{"formula": "Sc2Ni6Si", "sg": "P-3m1, trigonal", "xc": "PET-OMat-S (machine-learned potential)", "volume [Å³/atom]": 13.1}
{"formula": "CaZnSiGeN4", "sg": "I-4, tetragonal", "xc": "MACE-MPA-0 (machine-learned potential)", "volume [Å³/atom]": 12.2}
{"formula": "InBiS2", "sg": "R-3m, rhombohedral", "xc": "MACE-MPA-0 (machine-learned potential)", "volume [Å³/atom]": 26.0}
{"formula": "CoSeS", "sg": "P213, cubic", "xc": "r2SCAN", "volume [Å³/atom]": 14.9}
{"formula": "Mg6YSc3Co4", "sg": "Cm, monoclinic", "xc": "r2SCAN+rVV10", "volume [Å³/atom]": 19.5}
{"formula": "Pt5Te", "sg": "C2/m, monoclinic", "xc": "r2SCAN", "volume [Å³/atom]": 16.4}
{"formula": "ScAl2", "sg": "P63/mmc, hexagonal", "xc": "r2SCAN+rVV10", "volume [Å³/atom]": 17.9}
{"formula": "WTe2", "sg": "Pnma, orthorhombic", "xc": "rVV10", "volume [Å³/atom]": 27.1}
{"formula": "TiAl", "sg": "R-3m, rhombohedral", "xc": "r2SCAN", "volume [Å³/atom]": 16.8}
{"formula": "NiZnAs", "sg": "P4/nmm, tetragonal", "xc": "LDA", "volume [Å³/atom]": 13.7}
{"formula": "RbBr", "sg": "R3m, rhombohedral", "xc": "PBEsol", "volume [Å³/atom]": 40.1, "experiment": "RbBr (Fm-3m): volume 40.65 Å³/atom (diffraction)"}
{"formula": "MgCdS2", "sg": "Pna21", "xc": "PET-OMat-S (machine-learned potential)", "volume [Å³/atom]": 24.6}
{"formula": "Pd2Au5Ag2", "sg": "C2/m", "xc": "r2SCAN", "volume [Å³/atom]": 16.9}
{"formula": "Cu5Ag4", "sg": "I4/mmm, tetragonal", "xc": "r2SCAN", "volume [Å³/atom]": 14.1}
{"formula": "LiSr4Ta2NbO12", "sg": "I4/mmm, tetragonal", "xc": "mBEEF", "volume [Å³/atom]": 13.1}
{"formula": "NaLi2BiO4", "sg": "Fmmm, orthorhombic", "xc": "PBEsol", "remark": "doubtful: it relaxed to a cell whose proportions differ from the given one's by over 8%", "volume [Å³/atom]": 10.8}
{"formula": "Y4N2Br5Cl", "sg": "Cm, monoclinic", "xc": "PBEsol", "volume [Å³/atom]": 25.0}
{"formula": "TaTe3", "sg": "P21/m, monoclinic", "xc": "rVV10", "volume [Å³/atom]": 28.7}
{"formula": "Sr2HgAsSb", "sg": "Cmc21, orthorhombic", "xc": "r2SCAN", "volume [Å³/atom]": 31.3}
{"formula": "SrSiVBiO8", "sg": "P3", "xc": "HSE06", "volume [Å³/atom]": 13.5}
{"formula": "Cd4ZnSe4S", "sg": "P1, triclinic", "xc": "Stillinger-Weber (force field)", "volume [Å³/atom]": 26.0}
{"formula": "Ir3Pt2Ni", "sg": "P-1", "xc": "r2SCAN", "volume [Å³/atom]": 14.0}
{"formula": "AgF", "sg": "P63/mmc, hexagonal", "xc": "r2SCAN", "volume [Å³/atom]": 14.1, "experiment": "AgF (Fm-3m): volume 14.89 Å³/atom (diffraction)"}
{"formula": "WRuCuNi", "sg": "Pmmm, orthorhombic", "xc": "HSE06", "volume [Å³/atom]": 12.8}
{"formula": "PoSe", "sg": "P4/mmm, tetragonal", "xc": "PET-MAD-S 1.6 (machine-learned potential)", "volume [Å³/atom]": 29.7}
{"formula": "Hf3ZrNi4Ga2Sb2", "sg": "C2, monoclinic", "xc": "PET-OMat-S (machine-learned potential)", "volume [Å³/atom]": 18.0}
{"formula": "La2Al4Sn3Si", "sg": "Amm2, orthorhombic", "xc": "PET-OMat-S (machine-learned potential)", "remark": "doubtful: it relaxed to a cell whose proportions differ from the given one's by over 8%", "volume [Å³/atom]": 24.0}
{"formula": "Fe2CoNi3", "sg": "P-3m1, trigonal", "xc": "r2SCAN", "volume [Å³/atom]": 11.0}
{"formula": "Zr3CP", "sg": "Cmcm, orthorhombic", "xc": "PET-OMAD-S (machine-learned potential)", "volume [Å³/atom]": 16.2}
{"formula": "Zr2VCu3", "sg": "R-3m, rhombohedral", "xc": "AM05", "volume [Å³/atom]": 14.9}
{"formula": "FrAg3S2", "sg": "P-3m1, trigonal", "xc": "PBEsol", "volume [Å³/atom]": 30.9}
{"formula": "Hf3Ru4Al", "sg": "Pmmm, orthorhombic", "xc": "OFR2", "volume [Å³/atom]": 15.7}